Within r²SCAN, CaCN2 in R-3m is found to have an electron effective mass of 0.59 m_e. Within GGA-PBEsol, ZnAlInSe4 in I-4 is found to have a formation energy of -0.68 eV/atom. ordered Cs0.25K0.75Cl in Pm-3m was studied in HSE, where its computed band gap equals 5.90 eV. Within PET-OMAD-S (machine-learned potential), PdS in P42/mmc is found to have a volume of 18.3 Å³/atom. When PdS (P42/m) is measured, the volume is 17.07 Å³/atom (diffraction). Within GGA-PBEsol, calcite-type GaBO3 in R-3c (remark: without LO-TO splitting) is found to have a highest zone-center phonon of 1232 cm-1. ordered Ga0.5Al0.5P in P-4m2 (under biaxial strain of +2.4% in the (110) plane) was studied in LDA, where its hole mass (harmonic mean over directions) equals 0.255 m_e, its energy relative to the unstrained cell equals 9.229 meV/atom and its mean in-plane stress, positive in tension equals 3.072 GPa. Within GGA-PBEsol, BaScGeH in P-6m2 is found to have a formation energy of -0.60 eV/atom. ordered Ga0.5Al0.5Sb in R-3m was studied in r²SCAN, where its volume equals 23.7 Å³/atom.